## NaLiNb2O6 (R3)
r²SCAN results
frequency of the highest optical mode at Γ in the computed cell: 797.0 cm-1
excess enthalpy over a mechanical mixture of R-3 LiNbO3 and R-3 NaNbO3: 8.407 meV/atom

## monoclinic FeRbSe2 (No. 15), (010) biaxial strain, ε = +1.6%
r²SCAN results
frequency of the highest optical mode at Γ in the computed cell: 293.4 cm-1
maximum spin magnetic moment on a single atom: 3.460 μB
E_strained − E_unstrained: 2.195 meV/atom
mean in-plane stress (negative in compression): 0.701 GPa
experiment: unstrained FeRbSe2 (C2/c): ordered moment 2.66 μB (powder, for Fe, neutron diffraction)

## monoclinic AlAsIn3N2P (No. 6)
MACE-MPA-0 (machine-learned potential) results
frequency of the highest optical mode at Γ in the computed cell: 522.7 cm-1
excess enthalpy over a mechanical mixture of Pmm2 In4N2PAs and Pmm2 Al4N2PAs: 26.29 meV/atom

## tetragonal HfO8Sn3 (No. 121)
PBEsol results
frequency of the highest optical mode at Γ in the computed cell: 712.9 cm-1

## monoclinic ordered CuGaSe0.5S0.5Te (No. 5)
HSE06 results
frequency of the highest optical mode at Γ in the computed cell: 311.0 cm-1
excess enthalpy over a mechanical mixture of I212121 CuGaSTe and I212121 CuGaSeTe: -1.297 meV/atom

## orthorhombic FeLi3Nb3Os2Sn3 (No. 44)
r²SCAN results
frequency of the highest optical mode at Γ in the computed cell: 440.8 cm-1
excess enthalpy over a mechanical mixture of F-43m LiNbFeSn and F-43m LiNbOsSn: 5.540 meV/atom

## tetragonal ordered Ta0.5Nb0.5CoSi (No. 115)
GAM results
frequency of the highest optical mode at Γ in the computed cell: 391.0 cm-1
excess enthalpy over a mechanical mixture of F-43m NbCoSi and F-43m TaCoSi: -0.279 meV/atom

## rhombohedral F6MnPt (No. 148), +3% [11-20] uniaxial strain
HSE06 results
frequency of the highest optical mode at Γ in the computed cell: 643.8 cm-1
maximum spin magnetic moment on a single atom: 4.433 μB